Within DFT (r2SCAN), CrAl2 in No. 62 is found to have a Néel temperature of 813 K, a magnetic ordering temperature in the mean-field approximation of 1030 K, a Weiss constant θ of -70 K, a magnon energy bandwidth of 282 meV and a maximum spin wave speed c_max of 52 km s⁻¹.

Within r2SCAN+U, EuCr2As2 in I4/mmm is found to have a Néel temperature of 885 K, a magnetic ordering temperature in the mean-field approximation of 1330 K, a Weiss constant θ of 75 K and a magnon energy bandwidth of 397 meV. When EuCr2As2 (I4/mmm) is measured, the Néel temperature is 680 K (for Cr, give or take 40, of the Cr moments, by neutron diffraction) and the Curie-Weiss temperature is 22 K (for Eu, along c, from the magnetic susceptibility, on a single crystal).

Within DFT (r2SCAN), YCoGeH in No. 129 (remark: The state that began with all its spins parallel has lost its moments, and lies 8.0 meV per spin above this order in r2SCAN, which is far less than parallel spins do in the model. So its spins don't follow the model, and none of these values can be relied on) is found to have a Néel temperature of 174 K, a magnetic ordering temperature in the mean-field approximation of 431 K, a Weiss constant θ of -1040 K and a maximum spin wave speed c_max of 88 km s⁻¹.

KCoO2 in P4/nmm was studied in DFT (r2SCAN), where its Néel temperature equals 235 K, its magnetic ordering temperature in the mean-field approximation equals 570 K, its Weiss constant θ equals -605 K, its magnon energy bandwidth equals 81 meV and its maximum spin wave speed c_max equals 32 km s⁻¹.

Within DFT (r2SCAN), FrMnAs in No. 129 is found to have a Néel temperature of 319 K and a maximum spin wave speed c_max of 31 km s⁻¹.

Within DFT (r2SCAN), Mn2NbTe3 in No. 11 is found to have a Néel temperature of 458 K.

V2Ga in No. 63 was studied in DFT (r2SCAN) (remark: The state that began with all its spins parallel has lost its moments, and lies 6.0 meV per spin above this order in r2SCAN, which is far less than parallel spins do in the model. So its spins don't follow the model, and none of these values can be relied on), where its Néel temperature equals 218 K.

BaMn2PN in No. 63 was studied in DFT (r2SCAN), where its Néel temperature equals 521 K and its maximum spin wave speed c_max equals 49 km s⁻¹.

Within r2SCAN+U+rVV10, Li2TlMnBr6 in No. 148 is found to have a Néel temperature of 0.48 K.

VZnSn4 in No. 124 was studied in DFT (r2SCAN) (remark: The state that began with all its spins parallel has lost its moments, and lies 40 meV per spin above this order in r2SCAN, which is far less than parallel spins do in the model. So its spins don't follow the model, and none of these values can be relied on), where its Néel temperature equals 790 K.

Within r2SCAN+U, Sr3FeTa2O9 in No. 12 is found to have a Néel temperature of 0.51 K.

Within DFT (r2SCAN), BaSr2NbO5 in No. 71 is found to have a Néel temperature of 71 K and a magnetic ordering temperature in the mean-field approximation of 441 K.

Within DFT (r2SCAN), V2NiGa in No. 123 (remark: The state that began with all its spins parallel has lost its moments, and lies 42 meV per spin above this order in r2SCAN, which is far less than parallel spins do in the model. So its spins don't follow the model, and none of these values can be relied on) is found to have a Néel temperature of 330 K.

ZrTi2AuN in P4/mmm was studied in DFT (r2SCAN), where its Néel temperature equals 139 K, its Weiss constant θ equals 87 K and its maximum spin wave speed c_max equals 30 km s⁻¹.

Within DFT (r2SCAN), Sc2MgCo2 in No. 71 is found to have a Néel temperature of 116 K, a magnetic ordering temperature in the mean-field approximation of 422 K, a Weiss constant θ of 116 K, a magnon energy bandwidth of 441 meV and a maximum spin wave speed c_max of 69 km s⁻¹.

Zr3MnRu2 in No. 123 was studied in DFT (r2SCAN) (remark: With all its spins parallel, the crystal lies 8.0 meV per spin above this order in r2SCAN, which is far less than in the model. So its spins don't follow the model, and none of these values can be relied on), where its Néel temperature equals 1090 K, its magnetic ordering temperature in the mean-field approximation equals 1500 K, its Weiss constant θ equals 1310 K, its magnon energy bandwidth equals 688 meV, its maximum spin wave speed c_max equals 53 km s⁻¹ and its smallest spin wave velocity equals 40 km s⁻¹.

RbMn3FeO8 in No. 8 was studied in DFT (r2SCAN), where its Néel temperature equals 125 K, its magnetic ordering temperature in the mean-field approximation equals 289 K, its Weiss constant θ equals -282 K, its magnon energy bandwidth equals 63 meV, its maximum spin wave speed c_max equals 12 km s⁻¹ and its smallest spin wave velocity equals 2.3 km s⁻¹.

Within DFT (r2SCAN), V4Ga3 in No. 139 (remark: The state that began with all its spins parallel has lost its moments, and lies 41 meV per spin above this order in r2SCAN, which is far less than parallel spins do in the model. So its spins don't follow the model, and none of these values can be relied on) is found to have a Néel temperature of 491 K, a magnetic ordering temperature in the mean-field approximation of 881 K and a Weiss constant θ of -507 K.

Within DFT (r2SCAN), Mo3Cr4 in No. 139 (remark: The state that began with all its spins parallel has lost its moments, and lies 162 meV per spin above this order in r2SCAN, which is far less than parallel spins do in the model. So its spins don't follow the model, and none of these values can be relied on; may be wrong, to judge by measurements) is found to have a Néel temperature of 2070 K, a magnetic ordering temperature in the mean-field approximation of 2650 K, a Weiss constant θ of -1630 K, a magnon energy bandwidth of 1300 meV and a maximum spin wave speed c_max of 280 km s⁻¹.

NiTeSe2 in No. 166 was studied in DFT (r2SCAN), where its Néel temperature equals 146 K, its magnetic ordering temperature in the mean-field approximation equals 164 K and its magnon energy bandwidth equals 121 meV.

TaV2MoO6 in No. 146 was studied in DFT (r2SCAN), where its Néel temperature equals 472 K, its magnon energy bandwidth equals 289 meV, its maximum spin wave speed c_max equals 17 km s⁻¹ and its smallest spin wave velocity equals 6.2 km s⁻¹.

Within DFT (r2SCAN), CsMnAs in P4/nmm is found to have a Néel temperature of 318 K, a magnetic ordering temperature in the mean-field approximation of 906 K, a Weiss constant θ of -1680 K, a magnon energy bandwidth of 101 meV, a maximum spin wave speed c_max of 31 km s⁻¹ and a smallest spin wave velocity of 9.5 km s⁻¹.

TaCoRu2 in No. 123 was studied in DFT (r2SCAN) (remark: With all its spins parallel, the crystal lies 26 meV per spin above this order in r2SCAN, which is far less than in the model. So its spins don't follow the model, and none of these values can be relied on), where its Néel temperature equals 324 K, its magnetic ordering temperature in the mean-field approximation equals 422 K, its Weiss constant θ equals 4.1 K, its maximum spin wave speed c_max equals 64 km s⁻¹ and its smallest spin wave velocity equals 51 km s⁻¹.

Ag3Ni2O4 in No. 194 was studied in DFT (r2SCAN), where its Néel temperature equals 154 K.